Calculated properties

- HgCl2 [Pnma]: r²SCAN+D4 volume 27.2 Å³/atom [experiment: volume = 27.37 Å³/atom (diffraction)]
- orthorhombic ClHfSi3Ta [Cmcm]: r²SCAN+rVV10 magnetic moment 0.00 μB/atom
- orthorhombic CrCs2Se2 [Cmcm]: PBE density 4.24 g/cm³, energy above competing phases 104 meV/atom, cohesive energy 2.94 eV/atom
- cubic F6HgPdRb2 [Fm-3m]: r2SCAN theoretical least direct gap 1.17 eV
- orthorhombic AlF5Mn [Cmcm]: PBE formation energy -3.00 eV/atom
- Rb2VO3 [Cmcm]: r²SCAN+U volume 20.1 Å³/atom
- monoclinic Ge3Yb2Zn3 [C2/m]: r2SCAN volume 19.2 Å³/atom
- triclinic FeO2 [P-1]: r2SCAN magnetic moment 0.00 μB/atom